{"compound": "LaCsSe2", "space_group": "R-3m", "method": "SCAN+rVV10", "hole eff. mass (directional harmonic avg.) [m_e]": 0.667}
{"compound": "RhPtNiGa", "space_group": "F-43m", "system": "+1.5% biaxial strain in the (110) plane", "method": "DFT-LDA", "mean atomic volume [Å^3/atom]": 13.0}
{"compound": "NbCrPt6", "space_group": "P-6m2, #187", "method": "MACE-MPA-0 (machine-learned potential)", "Hill shear modulus [GPa]": 83.34, "Hill Young's modulus EH [GPa]": 223.5, "single-crystal elastic constant C11 [GPa]": 384.0, "single-crystal elastic constant C12 [GPa]": 184.8, "single-crystal elastic constant C13 [GPa]": 153.7, "single-crystal elastic constant C33 [GPa]": 357.6}
{"compound": "α-trilithium nitride", "system": "-2% biaxial strain in the (0001) plane", "method": "GGA-PBEsol", "strain energy [meV atom⁻¹]": 4.518, "average in-plane stress (σxx + σyy)/2 (tensile > 0) [GPa]": -3.503}
{"compound": "Cu2Ga2SeTe3", "space_group": "Cm", "method": "r²SCANh", "computed E_gap [eV]": 0.51}
{"compound": "ZrTaTi6", "space_group": "Amm2, #38", "method": "r²SCAN", "enthalpy of formation [eV/atom]": 0.06}
{"compound": "RbMg4Sb3", "space_group": "P4/mmm, #123", "system": "-0.5% uniaxial strain along [001]", "method": "HSE", "computed smallest valence-to-conduction band gap at the same k-point [eV]": 1.577, "hole eff. mass (directional harmonic avg.) [m_e]": 0.534, "strain energy [meV atom⁻¹]": 0.075, "tension-positive uniaxial stress [GPa]": -0.155}
{"compound": "Pt3NiGe4", "space_group": "Pm, #6", "method": "OFR2", "computed E_gap [eV]": 0.00}
{"compound": "Al3S4", "space_group": "C2/m, #12", "method": "r²SCAN", "mean atomic volume [Å^3/atom]": 17.6}
{"compound": "Cd4La3LuPd8", "space_group": "R-3m, #166", "method": "PET-OMat-S (machine-learned potential)", "Hill shear modulus [GPa]": 25.37, "Hill Young's modulus EH [GPa]": 67.89, "single-crystal elastic constant C11 [GPa]": 128.4, "single-crystal elastic constant C12 [GPa]": 68.95, "single-crystal elastic constant C13 [GPa]": 50.27, "single-crystal elastic constant C33 [GPa]": 72.44}
{"compound": "ScLiO2", "space_group": "P63/mmc, #194", "method": "GGA-PBEsol", "remark": "without LO-TO splitting", "highest-frequency Γ mode without LO–TO splitting [1/cm]": 921}
{"compound": "MoAl2", "space_group": "I4/mmm, #139", "method": "HSE", "mean atomic volume [Å^3/atom]": 15.2}
{"compound": "AuGaTe2", "space_group": "I-42d", "method": "HSE", "remark": "doubtful: the gap is so narrow that the bands may be inverted", "CBM effective mass [m_e]": 0.02}
{"compound": "InGaSb2", "space_group": "P-4m2, #115", "method": "WC", "density of states N(E) averaged over approximately EF ± 0.2 eV [states/eV per atom]": 0.395, "⟨vF⟩ [10⁵ m/s]": 10.02}
{"compound": "Ag6Co", "space_group": "R-3", "method": "MACE-MPA-0 (machine-learned potential)", "lowest zone-centre optic mode frequency (negative when imaginary) [1/cm]": 79.88}
{"compound": "Fe3Co", "space_group": "Immm", "system": "+4.5% biaxial strain in the (010) plane, other dimensions held", "method": "GGA-PBEsol", "density of states N(E) averaged over approximately EF ± 0.2 eV [states/eV per atom]": 0.494, "⟨vF⟩ [10⁵ m/s]": 4.479, "spin polarization around the Fermi energy [%]": -27.79, "maximum spin magnetic moment on a single atom [Bohr magnetons]": 2.742, "strain energy [meV atom⁻¹]": 60.87, "average in-plane stress (σxx + σyy)/2 (tensile > 0) [GPa]": 17.48}
{"compound": "Cs2LuScS4", "space_group": "R-3m, #166", "method": "GGA-PBEsol", "enthalpy of formation [eV/atom]": -1.81}
{"compound": "Ge2Sb2Se5", "space_group": "P-3m1", "system": "P-3m1 order with 43% unlike pairs", "method": "rev-vdW-DF2", "enthalpy of formation [eV/atom]": -0.25}
{"compound": "Sr2Pd3CuBi4", "space_group": "P-4m2, #115", "system": "-2.4% uniaxial strain along [100]", "method": "optB86b-vdW", "computed E_gap [eV]": 0.00}
{"compound": "GeBi2Se2Te2", "space_group": "R-3m, #166", "system": "at 6 GPa", "method": "DFT-LDA", "remark": "doubtful", "density of states N(E) averaged over approximately EF ± 0.2 eV [states/eV per atom]": 0.374}
{"compound": "calcium selenite", "space_group": "P21/c, #14", "method": "r²SCAN", "computed E_gap [eV]": 4.71}
{"compound": "Sn3PbO8", "space_group": "Pm, #6", "system": "+2% biaxial strain in the (001) plane, other dimensions held", "method": "GGA-PBEsol", "median photon energy hν for optical transitions [eV]": 5.752, "strain energy [meV atom⁻¹]": 8.600, "average in-plane stress (σxx + σyy)/2 (tensile > 0) [GPa]": 5.751}
{"compound": "HfTiNbSn", "space_group": "P4mm, #99", "system": "+1.6% biaxial strain in the (001) plane", "method": "HISS", "mean atomic volume [Å^3/atom]": 19.7}
{"compound": "holmium monoselenide", "space_group": "I4/mmm, #139", "system": "+2% uniaxial strain along [100]", "method": "r²SCAN", "mean atomic volume [Å^3/atom]": 24.8, "lab value": "unstrained HoSe (Fm-3m): volume 22.91 Å³/atom (diffraction)"}